At the SevenNet-l3i5 (machine-learned potential) level, TiMoN₂ (P3̄m1, No. 164) shows a B0 of 268 GPa. At the PET-OMat-S (machine-learned potential) level, BPC2 (P2221) shows a B0 of 244 GPa. At the PET-OMat-S+D3(BJ) (machine-learned potential) level, In2Ga6Te3Se5 (P3m1) shows a B0 of 28 GPa. According to SevenNet-l3i5 (machine-learned potential), diamond cubic silicon has a B0 of 92 GPa. Experiment gives it a bulk modulus of 98.8 GPa (isothermal). According to PBE, Y₂Sc₂AlN₅ (Cm, No. 8) has a B0 of 165 GPa. According to PET-OMAD-S (machine-learned potential), Ta₂Mo₂CN₃ (P3m1, No. 156) has a B0 of 325 GPa. According to MACE-MPA-0 (machine-learned potential), zinc-blende indium(III) phosphide (F4̄3m, No. 216) has a B0 of 69 GPa. Measurements on it find a bulk modulus of 71 GPa (from measured elastic constants). According to PBE, HfWO₄ (P2₁, No. 4) has a B0 of 237 GPa. According to PBE+D3(BJ), Bi₄Te₃Se₃ (R3̄m, No. 166) has a B0 of 39 GPa. According to PBEsol, Be₃La₂As₄ (P6̄m2, No. 187) has a B0 of 63 GPa. According to PET-OMAD-S (machine-learned potential), Hg₃SI (Pm3̄m, No. 221) has a B0 of 31 GPa. According to PET-OMat-S (machine-learned potential), Os₃RuP₈ (C2/m, No. 12) has a B0 of 201 GPa. At the PET-OMat-S (machine-learned potential) level, AgAlSeTe (Cc, No. 9) shows a B0 of 46 GPa. According to LDA, rock-salt scandium mononitride has a B0 of 220 GPa. Measurements on ScN (Fm-3m) find a bulk modulus of 221 GPa (powder, synchrotron XRD in a diamond anvil cell to 53.9 GPa). At the MACE-MPA-0 (machine-learned potential) level, Sn₂GeN₄ (I4̄2d, No. 122) shows a B0 of 118 GPa. At the PBEsol level, CdHgZr₂S₆ (R32, No. 155) shows a B0 of 88 GPa. At the PBE level, Al₂In₂PAs₃ (Pmm2, No. 25) shows a B0 of 61 GPa. At the PET-OMat-S (machine-learned potential) level, TaW₃ (Cmmm, No. 65) shows a B0 of 267 GPa. According to SevenNet-0 (machine-learned potential), CsRbGeF₆ (F4̄3m, No. 216) has a B0 of 15 GPa. At the SevenNet-l3i5 (machine-learned potential) level, In4Al4P4Sb3As (Cm) shows a B0 of 54 GPa. According to MACE-MPA-0 (machine-learned potential), SnPb3Si4C5Ge3 (Pm) has a B0 of 73 GPa. At the PET-MAD-S 1.6 (machine-learned potential) level, CsScBr2Cl (P4/mmm) shows a B0 of 32 GPa. According to MACE-MPA-0 (machine-learned potential), Y₃ScIn₂N₆ (Pmmm, No. 47) has a B0 of 155 GPa. At the PBEsol level, Ta2NbC3 (P-3m1) shows a B0 of 337 GPa. According to SevenNet-l3i5 (machine-learned potential), Co₂NiSn₂S₂ (C2/m, No. 12) has a B0 of 80 GPa. At the PET-MAD-S 1.6 (machine-learned potential) level, Zr₃Ta₃Al₂C₄ (P3̄m1, No. 164) shows a B0 of 157 GPa. At the LDA level, Ni₄AgCuSn₂ (P4/mmm, No. 123) shows a B0 of 182 GPa. At the MACE-MPA-0 (machine-learned potential) level, Hf₄AlNbC₆ (C2, No. 5) shows a B0 of 254 GPa. According to SevenNet-l3i5 (machine-learned potential), In₃Ga₂As₅ (Imm2, No. 44) has a B0 of 52 GPa. According to r²SCAN, fcc metallic rhodium has a B0 of 283 GPa. In the lab, it shows a bulk modulus of 270.4 GPa (298 K, isothermal). At the PET-OMat-S (machine-learned potential) level, HfTiGeSi₃ (C2, No. 5) shows a B0 of 127 GPa. According to SevenNet-0 (machine-learned potential), Sc2TaNbO8 (P2) has a B0 of 165 GPa.